{"formula": "rock-salt muriate of potash", "xc": "revTPSS", "elastic modulus C33 [GPa]": 36.1, "elastic modulus C44 [GPa]": 6.4, "elastic modulus C66 [GPa]": 6.4, "observed": "C44 6.42 GPa (sylvite, single crystal, bending and torsion)"}
{"formula": "dipotassium trimolybdate", "sg": "C2/c", "xc": "HSE06+D3", "formation enthalpy [eV atom⁻¹]": -1.99}
{"formula": "ordered Ba0.5Sr0.5TiO3", "sg": "Fm-3m", "xc": "BEEF-vdW", "formation enthalpy [eV atom⁻¹]": -3.15}
{"formula": "PdCrO2", "sg": "R-3m", "xc": "LDA", "aggregate shear modulus [GPa]": 63.1, "polycrystalline Young's modulus E [GPa]": 171, "isotropic Poisson's ratio": 0.355, "elastic modulus C11 [GPa]": 213, "elastic modulus C12 [GPa]": 123, "elastic modulus C13 [GPa]": 183}
{"formula": "titanium(III) oxide chloride", "sg": "Pmmn", "xc": "vdW-DF3-opt2", "spin moment per Ti atom [Bohr magnetons]": 0.00}
{"formula": "thallium bismuth disulfide", "sg": "R-3m", "case": "geometry: r2SCAN-rVV10", "xc": "HSE06 with spin-orbit coupling", "theoretical bandgap [eV]": 0.26, "observed": "band gap 0.4 eV"}
{"formula": "alpha-trizinc diphosphide", "xc": "B3LYP", "mean atomic volume [Å3/atom]": 19.8, "observed": "volume 18.59 Å³/atom (diffraction)"}
{"formula": "fcc calcium metal", "xc": "PBE+D3", "unit cell dimension a [Å]": 5.435, "observed": "a = 5.57 Å"}